Simulation summary

When Cd$_2$STe in #156 is calculated with B3LYP, the calculated minimum direct energy gap is 1.106 eV. We ran HSE06@PBE on Mg$_3$Zn$_5$O$_8$ in #6 (42% unlike-species pairs, Pm ordering) and found that its calculated minimum direct energy gap is 3.402 eV. When W2SSe3 in P3m1 (-0.5% uniaxial strain along [1-100]) is calculated with rev-vdW-DF2, the calculated minimum direct energy gap is 1.346 eV. We ran LDA+U on sulvanite-type copper tantalum selenide (+2.4% uniaxial strain parallel to [111]) and found that its calculated minimum direct energy gap is 2.092 eV. When GaAl$_2$B$_3$N$_6$ in #8 (-0.75% uniaxial strain parallel to [010]) is calculated with PBE0@PBE, the calculated minimum direct energy gap is 4.197 eV. When La$_2$Sc$_2$InN$_5$ in #12 is calculated with LDA, the calculated minimum direct energy gap is 0.857 eV. We ran r2SCAN+rVV10 on rock-salt ScN in Fm-3m and found that its calculated minimum direct energy gap is 1.273 eV. In the lab, it shows a smallest direct gap of 2.1 eV (rock-salt). We ran PW91 on Li2Ga2SeTe3 in Fmm2 and found that its calculated minimum direct energy gap is 0.334 eV. We ran r2SCAN+D4 on CdZnTe$_2$ in #160 and found that its calculated minimum direct energy gap is 1.256 eV. We ran GW (G0W0@PBE) on NaNbS2 in P63/mmc and found that its calculated minimum direct energy gap is 1.787 eV. When SnGeSi$_2$O$_8$ in #1 (ε = +1.5% along [001], all other strain components zero) is calculated with HSE06@PBE, the calculated minimum direct energy gap is 5.327 eV. When CaHfO2S in P4/mmm is calculated with GW (G0W0@PBE), the calculated minimum direct energy gap is 4.277 eV. When Ag$_2$BeSiO$_4$ in #7 is calculated with HSE06@PBE, the calculated minimum direct energy gap is 2.786 eV. We ran r2SCAN0 on Mg$_3$Al$_2$N$_4$ in #15 and found that its calculated minimum direct energy gap is 5.267 eV. We ran GW (G0W0@PBE) on HfSnO4 in P-4m2 and found that its calculated minimum direct energy gap is 3.320 eV. We ran WC on LuSiGeNbO8 in I-4m2 and found that its calculated minimum direct energy gap is 3.076 eV. We ran PBE0@PBE on silicon carbide in #156 ((0001) in-plane biaxial strain of +1.5%, no out-of-plane cell relaxation) and found that its calculated minimum direct energy gap is 4.538 eV. When unstrained SiC (3C, F-43m) is measured, the smallest direct gap is 6.0 eV (298 K). When HAlO2 in Pmmn is calculated with r2SCAN+D3(BJ), the calculated minimum direct energy gap is 5.806 eV. When an atomically thin sheet of molybdenum diselenide is calculated with PBE0@PBE, the calculated minimum direct energy gap is 2.742 eV. When scandium niobate in #115 is calculated with B3LYP, the calculated minimum direct energy gap is 3.800 eV. As measured, ScNbO4 (monoclinic wolframite-type, P2/c) has a band gap of 4.8 eV (powder, UV-vis diffuse reflectance). We ran PBE+D3 on SiGe$_5$N$_8$ in #6 and found that its calculated minimum direct energy gap is 2.578 eV. We ran HSE06 on Na$_3$AsP$_2$H$_{18}$ in #164 ((10$\bar{1}$0) in-plane biaxial strain of +1.5%, no out-of-plane cell relaxation) and found that its calculated minimum direct energy gap is 1.490 eV. We ran SCAN on an atomically thin sheet of germanium disulfide and found that its calculated minimum direct energy gap is 2.050 eV. We ran HSE06@PBE on zirconium tetrachloride in #13 (-1.2% equibiaxial strain in (001)) and found that its calculated minimum direct energy gap is 5.183 eV. When SrSnZr2O6 in P4/mmm (at 4 GPa) is calculated with PBE0@PBE, the calculated minimum direct energy gap is 4.917 eV. When Pb$_2$HfSnO$_6$ in #107 is calculated with PBEsol+U, the calculated minimum direct energy gap is 2.614 eV. When Hf$_3$GeO$_8$ in #148 is calculated with HSEsol, the calculated minimum direct energy gap is 5.809 eV. When γ-tellurium dioxide in #19 is calculated with HSE06@PBE, the calculated minimum direct energy gap is 4.370 eV. In the lab, TeO2 (alpha-TeO2 (paratellurite), P41212) shows a smallest direct gap of 3.79 eV (powder, diffuse reflectance spectroscopy). When BaAl2TiO6 in P4/mmm (on the lattice of BaAl2ZrO6) is calculated with HSE06, the calculated minimum direct energy gap is 1.643 eV. We ran GW (G0W0@PBEsol) on rock-salt sodium chloride and found that its calculated minimum direct energy gap is 8.053 eV. When it is measured, the band gap is 8.72 eV (from Wannier series limit, n=1 and 2 lines, optical exciton series). When HgZn$_3$Se$_2$Te$_2$ in #25 ((001) in-plane biaxial strain of +1%, no out-of-plane cell relaxation) is calculated with r2SCAN, the calculated minimum direct energy gap is 0.677 eV. When wurtzite aluminum nitride in #186 (+1% uniaxial strain parallel to [0001]) is calculated with GW (G0W0@LDA), the calculated minimum direct energy gap is 5.686 eV. Measurements on unstrained AlN (hexagonal, P63mc) find a band gap of 6.0 eV.